HSE predicts that aluminium orthophosphate (Cmcm) has a unit-cell parameter a of 5.096 Å, a b lattice parameter of 7.578 Å, a c lattice constant of 6.019 Å, a calculated density of 3.485 g cm⁻³, an average distance from each atom to its closest neighbor of 1.571 Å and a shortest Al–X distance (X any atom) of 1.799 Å. In experiments on AlPO4 (berlinite, P3121), the density is 2.64 g/cm³.

GGA-PBEsol predicts that silver(I) dicyanamide (Pnma) (ε_[001] = -2%, uniaxial) (remark: doubtful: the cell isn't fully relaxed; without LO-TO splitting) has a highest optical phonon frequency at Γ of 2337 cm⁻¹.

GGA-PBEsol gives LiCu2VSe2S2 (P2) a ΔHf of -0.71 eV per atom.

HISS gives Ga4NP2Sb (P3m1) (+2% uniaxial strain along [1-100], other dimensions held) a theoretical E_gap of 0.00 eV.

GGA-PBEsol gives Sc2InAlN4 (P2/m) (remark: without LO-TO splitting) a highest optical phonon frequency at Γ of 677 cm⁻¹.

DFT-LDA predicts that NbCdI4 (C2/m) (remark: without LO-TO splitting) has a highest optical phonon frequency at Γ of 222 cm⁻¹.

OFR2 predicts that L12 Ni3Sn ((001)-plane biaxial strain: +3%) has an atomic volume of 12.8 Å3/atom. Experimentally, unstrained Ni3Sn (Pm-3m) has a volume of 13.03 Å³/atom (diffraction).

HSE gives Ag7Pt (Fm-3m) (remark: doubtful: it includes the strain energy of another functional's geometry) a ΔHf of -0.02 eV per atom.

GGA-PBEsol gives magnesium metavanadate (C2/m) an atomic volume of 13.2 Å3/atom. Experimentally, MgV2O6 (C2/m) has a volume of 11.28 Å³/atom (diffraction).

DD-RSH-CAM predicts that Rb2ZnO2 (Ibam) (on the lattice of K2ZnO2) has a theoretical E_gap of 6.09 eV.

r2SCAN+D3(BJ) predicts that Ga4AlSb5 (Imm2) has an atomic volume of 28.5 Å3/atom.

MACE-MPA-0 (machine-learned potential) gives Co2NiCu3Sn6 (R-3) a Hill-averaged shear modulus GH of 36.30 GPa, a Young's modulus (Voigt–Reuss–Hill average) of 96.10 GPa, a maximum zone-centre vibrational frequency of the computational cell of 212.3 cm⁻¹, a ΔE_mix vs. P-3m1 NiCuSn2 and P-3m1 CoCuSn2 of -3.007 meV per atom, a VRH Poisson's ratio of 0.324 and a longitudinal sound velocity vl (polycrystalline) of 4.112 km s⁻¹.

r2SCANh predicts that Rb2MnSnS4 (I-42m) has a highest spin magnetic moment among all atomic sites of 4.495 μ_B.

r²SCAN predicts that TiNbGaAl (Pmmm) (+2% biaxial strain in the (100) plane) has a lowest Γ-point phonon frequency excluding acoustic modes (imaginary reported as negative) of 167.2 cm⁻¹.

HSE predicts that YLu3Co4C4 (I-42m) has a theoretical E_gap of 0.00 eV.

HSE gives AgCuCdSiTe4 (I-4) (remark: without LO-TO splitting) a highest optical phonon frequency at Γ of 361 cm⁻¹.

GGA-PBEsol predicts that ordered Cd0.5Mg0.5S0.5Se0.5 (P-4m2) (remark: without LO-TO splitting) has a highest optical phonon frequency at Γ of 346 cm⁻¹.

N12 predicts that LiAgGa2Se4 (I-4) has a mh* (harmonic average over directions) of 0.413 m₀, a Hill-averaged shear modulus GH of 19.10 GPa, a Young's modulus (Voigt–Reuss–Hill average) of 50.24 GPa, a maximum zone-centre vibrational frequency of the computational cell of 315.3 cm⁻¹, a ΔE_mix vs. I-42d AgGaSe2 and I-42d LiGaSe2 of -1.824 meV per atom and a VRH Poisson's ratio of 0.316.

r²SCAN gives Pt2Cu5Ni (I4/mmm) ((100)-plane biaxial strain: +1%) a lowest Γ-point phonon frequency excluding acoustic modes (imaginary reported as negative) of 61.55 cm⁻¹.

GGA-PBEsol predicts that beta-magnesium pyrovanadate (-3% biaxial (010) strain at constant perpendicular cell length) has a total (electronic + ionic) dielectric constant of 11.2. In experiments on unstrained Mg2V2O7 (P-1), the static permittivity is 10.5 (polycrystal, microwave dielectric measurement).

CHGNet 0.3.0 (machine-learned potential) gives Nb3Ru (Fm-3m) (under 5 GPa) a lowest Γ-point phonon frequency excluding acoustic modes (imaginary reported as negative) of 67.61 cm⁻¹.

DFT-LDA gives ordered Ga0.75Al0.25Sb (Amm2) (ε_[001] = +1.2%, uniaxial) (remark: without LO-TO splitting) a highest optical phonon frequency at Γ of 328 cm⁻¹.

GGA-PBEsol gives TaCuZn2 (P4mm) a theoretical E_gap of 0.00 eV.

GGA-PBEsol predicts that Ca2PtSe (P4/mmm) has an atomic volume of 24.6 Å3/atom.

r²SCAN predicts that B2NP (R3m) (+1.5% biaxial strain in the (0001) plane) has a strain-induced change in total energy of 6.432 meV per atom and an avg. in-plane stress (+ = tension) of 7.629 GPa.

GGA-PBEsol gives ordered In0.25Ga0.75P0.5Sb0.5 (P-4m2) ((001)-plane biaxial strain: -2%) a strain-induced change in total energy of 6.355 meV per atom and an avg. in-plane stress (+ = tension) of -2.054 GPa.

r²SCAN gives Ti2MoGa (P4/mmm) an atomic volume of 15.8 Å3/atom.

r2SCAN+D3(BJ) predicts that 1T-platinum(IV) selenide has an atomic volume of 21.0 Å3/atom. Experimentally, PtSe2 (P-3m1) has a volume of 20.18 Å³/atom (diffraction).

rev-vdW-DF2 gives V3CrMo (Cmcm) a near-Fermi-level density of states (DOS, window half-width ≈ 0.4 eV) of 1.151 states/eV per atom.

HSE gives CaNiZnAl2 (I4mm) a bulk modulus of 70 GPa.

HISS predicts that HfGaAl2 (Fmmm) has a near-Fermi-level density of states (DOS, window half-width ≈ 0.4 eV) of 0.226 states/eV per atom.

optB86b-vdW gives Ba2AuO2F (R-3m) an atomic volume of 22.1 Å3/atom.